Calculated properties

Calculations on orthorhombic Na8CaPd (space group Cmcm, orthorhombic) with r2SCAN yield an atomic volume of 34.6 Å^3/atom.
Calculations on orthorhombic trititanium pentoxide (Ti3O5) (space group Cmc2_1, orthorhombic) with r²SCAN+U yield an atomic volume of 11.8 Å^3/atom. In experiments on Ti3O5 (Cmcm), the volume is 10.77 Å³/atom (diffraction).
With r2SCAN, we obtain for BeSi4C4 (space group R3m) an atomic volume of 10.4 Å^3/atom.
With r²SCAN0, we obtain for cubic lanthanum(III) tungstate (La2W3O12) (space group Ia-3d, cubic) an atomic volume of 21.8 Å^3/atom.
With r²SCAN+rVV10, we obtain for HfRhBi (space group Pnma) an atomic volume of 20.8 Å^3/atom.
Calculations on Ta6PtAl (space group Pm-3) with r2SCAN yield an atomic volume of 17.2 Å^3/atom.
With r²SCAN+rVV10, we obtain for monoclinic HfSeS (space group P2_1/m, monoclinic) an atomic volume of 24.0 Å^3/atom.
Calculations on hexagonal LaTiRuO6 (space group P6_322, hexagonal) with r²SCAN+U yield an atomic volume of 13.3 Å^3/atom.
Calculations on rhombohedral MgAl2SiF12 (space group R-3, rhombohedral) with r2SCAN yield an atomic volume of 10.8 Å^3/atom.
With r2SCAN, we obtain for rhombohedral ZrSnO3 (space group R-3, rhombohedral) an atomic volume of 18.2 Å^3/atom.
Calculations on Al4GeAs3 (space group P-43m) with r2SCAN yield an atomic volume of 23.2 Å^3/atom.
Calculations on monoclinic CaDy3CrMn3B16 (space group Pm, monoclinic) with r2SCAN yield an atomic volume of 9.7 Å^3/atom.